* Al2CuAgO4 (space group P-6m2): WC CBM effective mass 0.72 m_0
* Ba2BiTaO6 (space group R-3), +2.4% shear strain between [1-100] and [0001]: DFT (PBEsol) CBM effective mass 0.47 m_0
* C17H13F3O5S (space group P-1), at 2 GPa: TASK (remark: doubtful) CBM effective mass 4.53 m_0
* Cs2AgBiCl6 double perovskite, -0.75% biaxial strain in the (001) plane: SCAN+rVV10 CBM effective mass 0.37 m_0
* Ca2AlNS2 (space group Cmc21): HSE06 hybrid DFT (remark: doubtful) CBM effective mass 0.72 m_0
* monoclinic InNbO4, +1% biaxial strain in the (001) plane: r2SCAN meta-GGA (remark: doubtful) CBM effective mass 1.13 m_0
* CaHfN2 (space group Pmmn): r2SCAN meta-GGA (remark: doubtful) CBM effective mass 0.37 m_0
* RaMnTeO6 (space group P312), at 6 GPa: AK13 CBM effective mass 1.35 m_0
* Cd4AtI7 (space group Cm): r2SCAN meta-GGA (remark: doubtful) CBM effective mass 0.44 m_0
* Ag2SnCl6 (space group R-3), -3% biaxial strain in the (0001) plane: mTASK CBM effective mass 1.14 m_0
* AuS2Cl (space group C2221): rev-vdW-DF2 (remark: doubtful: two programs disagree under rev-vdW-DF2) CBM effective mass 0.45 m_0
* C3H6Cl6Si3 (space group P-1), at 0.5 GPa: HSE06+D3(BJ) (remark: doubtful) CBM effective mass 2.41 m_0
* YHfNO2 (space group I212121), at 10 GPa: r2SCAN meta-GGA CBM effective mass 0.56 m_0
* BiAs3Se6 (space group P21/m), -1.5% biaxial strain in the (001) plane: r2SCAN meta-GGA CBM effective mass 0.27 m_0
* Cd6S2SeTe3 (space group Cm), +1% biaxial strain in the (001) plane: DFT (PBEsol) CBM effective mass 0.05 m_0
* Ag2ZnGeSe2Te2 (space group C2): mBJ CBM effective mass 0.13 m_0
* CaTiSeO6 (space group P312): HSE06 hybrid DFT CBM effective mass 0.74 m_0
* chalcopyrite CdSiAs2 (space group I-42d), -1% uniaxial strain along [001]: HSE06 hybrid DFT CBM effective mass 0.09 m_0
* MgCdS2 (space group P3m1), +2% biaxial strain in the (10-10) plane, other dimensions held: MS1 CBM effective mass 0.22 m_0
* C6H11AuCl2S3 (space group P212121), +2% uniaxial strain along [001], other dimensions held: rVV10 CBM effective mass 1.84 m_0
* TlSnSbBr6 (space group P312): r2SCAN meta-GGA (remark: doubtful) CBM effective mass 0.58 m_0
* BaLiBi (space group P63/mmc): DFT (PBEsol) CBM effective mass 0.30 m_0
* zinc-blende CdSe (space group F-43m), +2.25% uniaxial strain along [111], other dimensions held: r2SCAN meta-GGA CBM effective mass 0.09 m_0 [lab value: CdSe (F-43m): electron mass = 0.119 m_e (film, doped, 10.5 nm, 4.2 K, cyclotron resonance)]
* AgSbS2 (space group Pnma): DFT (PBEsol) (remark: doubtful) CBM effective mass 0.33 m_0